Compound & Symmetry & System & Functional & Remark & Result & measured \\
\hline
ordered Cd$_{0.2}$Zn$_{0.8}$Te & I$\bar{4}$m2, No. 119 & - & DFT (PBE) & - & E$_{f}$ -0.45 eV/atom & - \\
MoW3S2Se6 & - & sheet, +1.5% biaxial strain in its plane & HSE06@PBE & - & computed smallest direct gap 1.865 eV & - \\
Ca2Y2CSb2 & P-6m2 & - & DFT (r2SCAN) & doubtful: it includes the strain energy of another functional's geometry & E$_{f}$ -0.64 eV/atom & - \\
NiFe & P4/nmm & started as Cmme & DFT (LDA) & doubtful: it includes the strain energy of another functional's geometry & E$_{f}$ 0.05 eV/atom & - \\
PbSi7 & Cm & - & DFT (PBEsol) & - & E$_{f}$ 0.18 eV/atom & - \\
BiSbTe3 & - & sheet & PET-MAD-S 1.6 (machine-learned potential) & - & lowest Γ-point phonon frequency excluding acoustic modes (imaginary reported as negative) 40.16 1/cm & - \\
rock-salt InN & - & - & GFN1-xTB (tight binding) & - & mean atomic volume 14.3 Å3/atom & InN (P63mc): volume = 15.39 Å³/atom (diffraction) \\
Sr$_{2}$SbPO$_{6}$ & Fm$\bar{3}$m, No. 225 & - & DFT (PBE) & - & electron effective mass 0.39 mₑ & - \\